Simulation summary

tetragonal GaAl7P8 in No. 111, Si substituting for Al (site 2 of 4), 1 out of 14 by HSE06 → computed widest DOS gap near the Fermi level EF 1.993 eV, computed energy gap between occupied and unoccupied states 0.000 eV
monoclinic CdAt3 in No. 5, neutral At vacancy defect (site 1 of 4), supercell of 32 atoms by HSE06 (remark: doubtful) → computed widest DOS gap near the Fermi level EF 0.966 eV
zinc telluride (ZnTe) by r2SCAN+SOC → computed widest DOS gap near the Fermi level EF 1.517 eV, computed energy gap between occupied and unoccupied states 1.517 eV; vs measured: band gap = 2.2 eV (approximate)
YSc4AlN6 in P2/m, neutral Sc vacancy (site 2 of 2), 24-atom cell by DD-r2SCANH (remark: doubtful: the moment doesn't fit the electron count, so bands are partly filled on this k-mesh) → computed widest DOS gap near the Fermi level EF 0.336 eV, computed energy gap between occupied and unoccupied states 0.000 eV, total spin moment ms of the cell 2.25 μ_B, largest local spin magnetic moment μ_spin 0.542 μ_B
orthorhombic Pb4SSe3 in No. 25 by DD-r2SCANH → computed widest DOS gap near the Fermi level EF 0.746 eV, computed energy gap between occupied and unoccupied states 0.746 eV
rhombohedral strontium uranate (SrUO4) in No. 166, N substituting for O (10-fold site), 1 out of 16 by rev-vdW-DF2+U+SOC → computed widest DOS gap near the Fermi level EF 1.670 eV, computed energy gap between occupied and unoccupied states 0.176 eV
orthorhombic nickel aluminate (NiAl2O4) in No. 74 by HSE06 → computed widest DOS gap near the Fermi level EF 4.933 eV, computed energy gap between occupied and unoccupied states 4.933 eV, largest local spin magnetic moment μ_spin 1.687 μ_B; vs measured: NiAl2O4 (spinel, Fd-3m): optical gap = 3.34 eV (ceramic, 298 K, UV-Vis absorption)
trigonal Cd7ZnS5Se3 in No. 156, neutral Cd self-interstitial, supercell of 48 atoms by r2SCAN+rVV10 → computed widest DOS gap near the Fermi level EF 0.713 eV, computed energy gap between occupied and unoccupied states 0.202 eV
CsVP2S7 in C2, Ge substituting for P, 1 in 6 by r2SCAN50 → computed widest DOS gap near the Fermi level EF 4.487 eV, computed energy gap between occupied and unoccupied states 4.487 eV, total spin moment ms of the cell 5 μ_B, largest local spin magnetic moment μ_spin 1.935 μ_B
tetragonal Hg2SiTe4 in No. 121 by HSE06 → computed widest DOS gap near the Fermi level EF 1.452 eV, computed energy gap between occupied and unoccupied states 1.452 eV
LaY5N6 in C2/m, Hf substituting for Y (site 2 of 3), 1 in 20 by HSE06 → computed widest DOS gap near the Fermi level EF 1.024 eV, computed energy gap between occupied and unoccupied states 0.000 eV
hexagonal Cs2Ni3S4 in No. 194, As substituting for S (site 1 of 2), 1 out of 16 by HSE06 → computed widest DOS gap near the Fermi level EF 1.006 eV, computed energy gap between occupied and unoccupied states 0.000 eV, total spin moment ms of the cell 1 μ_B, largest local spin magnetic moment μ_spin 0.204 μ_B
tetragonal MgGa2SnN4 in No. 121 by PBEsol → computed widest DOS gap near the Fermi level EF 1.202 eV, computed energy gap between occupied and unoccupied states 1.202 eV
post-perovskite MgGeO3 in Cmcm, Ti substituting for Mg, 1 in 6 by r2SCAN (remark: doubtful: the moment doesn't fit the electron count, so bands are partly filled on this k-mesh) → computed widest DOS gap near the Fermi level EF 3.364 eV, computed energy gap between occupied and unoccupied states 0.000 eV; vs measured: undoped MgGeO3 (Pbca): optical gap = 5.68 eV (polycrystal, 295 K, diffuse reflectance)
Cs2PbSn2Te4 in C2/m by PBEsol → computed widest DOS gap near the Fermi level EF 0.709 eV, computed energy gap between occupied and unoccupied states 0.709 eV
monoclinic BaSF in No. 12, La substituting for Ba, 1 out of 8 by PBEsol (remark: doubtful) → computed widest DOS gap near the Fermi level EF 0.786 eV; vs measured: undoped BaSF (C2/m): band gap = 2.7 eV (optical reflectance)